1. orthorhombic ordered Hf$_{0.75}$Ti$_{0.25}$O$_{2}$ (Pmm2): SevenNet-l3i5 (machine-learned potential) average volume per atom 11 A^3/atom
2. rhombohedral cadmium hafnate (R3c): DFT-r2SCAN average volume per atom 13 A^3/atom
3. hexagonal boron arsenide (P6$_{3}$/mmc): DFT (LDA) average volume per atom 18 A^3/atom [measured: BAs (F-43m): volume 13.63 Å³/atom (diffraction)]
4. GaAlO3 (Cm), -1% uniaxial strain along [010]: DFT-PBE average volume per atom 10 A^3/atom